Within r2SCAN meta-GGA, monoclinic Cd6SeS3Te2 (#5) (shear strain of +3.6% between the [100] and [010] directions) (remark: without LO-TO splitting) is found to have a highest zone-center phonon of 266 cm-1.

monoclinic LaGa2AlSb4 (lanthanum gallium aluminum antimonide) (#12) was studied in HSE06 hybrid DFT, where its formation energy equals -0.2 eV/atom.

orthorhombic CClN (#59) (under 3 GPa pressure) was studied in DFT-LDA, where its computed band gap equals 4.6 eV.

Ti4ZnPd (Cmmm) was studied in HISS, where its volume equals 16 Å³/atom.

When BaSe3 (P-421m) is measured, the volume is 28.15 Å³/atom (diffraction). Within PET-OMat-S (machine-learned potential), monoclinic BaSe3 (barium selenide) (#12) is found to have a volume of 30 Å³/atom.

tetragonal intermetallic TaNbMo6 (#123) was studied in PET-MAD-S 1.6 (machine-learned potential), where its lowest optical phonon at the zone centre (negative if imaginary) equals 112.0 cm⁻¹.

cubic La3RuSb (lanthanum ruthenium antimonide) (#221) was studied in r2SCAN meta-GGA, where its lowest optical phonon at the zone centre (negative if imaginary) equals 15.79 cm⁻¹.

rhombohedral BaAs2B2O7 (#155) was studied in SevenNet-l3i5+D3(BJ) (machine-learned potential) (remark: without LO-TO splitting), where its highest zone-center phonon equals 1120 cm-1.

Ta2Nb2CN (P3m1) (-2% biaxial strain in the (11-20) plane) was studied in HSE06 hybrid DFT, where its volume equals 13 Å³/atom.

monoclinic Sr2GeO4 (#11) (under 6 GPa pressure) was studied in r2SCAN meta-GGA, where its lowest optical phonon at the zone centre (negative if imaginary) equals 36.58 cm⁻¹, its mean electronic relative permittivity equals 3.196 and its long-wavelength refractive index (mean over directions) equals 1.788.

Within SG4, monoclinic ScCuSnS3 (scandium copper tin sulfide) (#11) is found to have a formation energy of -1.0 eV/atom.

Within GGA-PBEsol, tetragonal W2Mo2SiGe7 (#107) is found to have a volume of 15 Å³/atom.

Within r2SCAN meta-GGA, LaSe2 (Immm) (+2.25% biaxial strain in the (010) plane, other dimensions held) (remark: without LO-TO splitting) is found to have a highest zone-center phonon of 288 cm-1.

Within HSE06 hybrid DFT, tetragonal intermetallic PtRh4Ti5 (#123) (remark: doubtful: the cell is unstable against strain in DFT) is found to have an elastic constant C11 of 220.4 GPa, an elastic constant C12 of 255.2 GPa, an elastic constant C13 of 151.1 GPa, an elastic constant C33 of 338.6 GPa and an elastic constant C44 of 62.14 GPa.

trigonal InGeTe3 (#162) was studied in r²SCAN+D3(BJ), where its electron effective mass equals 0.16 m_e.

trigonal Sr2SiN2F2 (#164) was studied in HSE06 hybrid DFT, where its computed smallest direct gap equals 2.584 eV.